DFT results

Formula	Space group	Theory	Result	expt.
Ni31Si12	P321	r²SCANh	lattice constant a 6.559 Å; lattice constant c 12.150 Å	a = 6.671, c = 12.288 Å (hexagonal, X-ray diffraction)
Cs1 Dy1 Te3 Zn1	Cmcm	r²SCAN+rVV10	lattice constant a 4.376 Å; lattice constant b 16.740 Å; lattice constant c 11.604 Å	a = 4.384, b = 16.709, c = 11.619 Å (153 K, diffraction, on the paper's own axes)
rock salt RbF	Fm$\bar{3}$m	revTPSS	formation energy -2.6 eV/atom	formation enthalpy = -557.7 kJ/mol, or -2.89 eV/atom (298 K)
orthorhombic SnSe	Pnma	SCAN	isotropic shear modulus 16.2 GPa; isotropic Young's modulus 40.8 GPa; isotropic Poisson's ratio 0.257; elastic constant C11 48.6 GPa; elastic constant C12 12.8 GPa; elastic constant C13 16.9 GPa	shear modulus = 9.7 GPa (ultrasonic pulse echo), Young's modulus = 26.4 GPa (ultrasonic pulse echo), Poisson's ratio = 0.37 (ultrasonic pulse echo)